When SnAl2 (P-3m1) (at the lattice parameters of GaAl2) is calculated with SCAN, the D(E) averaged from about 0.2 eV below to about 0.2 eV above E_F is 0.397 states/eV per atom.

When ordered Ge1.5Si1.5N4 (Imm2) (+0.75% shear, axes [001] and [010]) is calculated with PBE, the reciprocal of the direction-averaged inverse hole effective mass is 0.770 m_0, the energy difference ΔE with respect to the unstrained lattice is 0.425 meV/atom and the shearing stress (τ) is 1.952 GPa.

We ran PBEsol on anti-Ruddlesden–Popper Ca4As2O (I4/mmm) (+2% uniaxial strain along [001]) and found that its reciprocal of the direction-averaged inverse hole effective mass is 0.301 m_0, its energy difference ΔE with respect to the unstrained lattice is 2.663 meV/atom and its axial stress under uniaxial loading (tensile positive) is 1.967 GPa.

When LaTaP2Cl2 (R-3m) is calculated with PET-OMat-S (machine-learned potential), the atomic volume is 23.2 Å3/atom.

We ran LDA on Cd3ZnS4 (P3m1) and found that its a-axis length is 3.970 angstrom, its lattice parameter c is 13.12 angstrom, its mass density is 4.923 g cm⁻³, its average nearest-neighbour interatomic distance is 2.413 angstrom, its shortest bond length from S to its first coordination sphere is 2.290 angstrom and its maximum first-shell bond length around sulfur is 2.487 angstrom.

When alpha-quartz silicon(IV) oxide (P3_221) is calculated with rigid-ion Morse (force field), the atomic volume is 12.7 Å3/atom. Experimentally, it has a volume of 12.56 Å³/atom (diffraction).

When ordered ZnSn0.5Ge0.5O3 (R3) (under an applied pressure of 12 GPa) is calculated with PET-MAD-S 1.6 (machine-learned potential), the atomic volume is 10.0 Å3/atom.

When LaZrNO2 (Pmma) is calculated with HSE06@PBE, the calculated minimum direct energy gap is 2.528 eV. When LaZrNO2 (Pnma) is measured, the band gap is 2.8 eV.

We ran SevenNet-l3i5 (machine-learned potential) on chalcopyrite zinc tin diarsenide and found that its modulus of rigidity (Hill average) is 17.91 GPa, its VRH-averaged elastic modulus E is 47.99 GPa, its C11 is 66.83 GPa, its C12 is 42.52 GPa, its C13 is 40.49 GPa and its C33 is 68.69 GPa. In experiments on it, the Young's modulus is 97.7 GPa.

When hafnium germanate (P-4m2) is calculated with r2SCAN (remark: doubtful), the reciprocal of the direction-averaged inverse hole effective mass is 1.649 m_0.

We ran PBEsol on MgCuP (Pnma) and found that its frequency of the lowest Γ-point optical mode (negative values denote imaginary frequencies) is 73.77 cm^-1.

We ran PBEsol on Ag3Sb (Pm-3m) and found that its E_form is 0.01 eV atom⁻¹. When Ag3Sb (phase not stated) is measured, the formation enthalpy is -23 kJ/mol (298 K).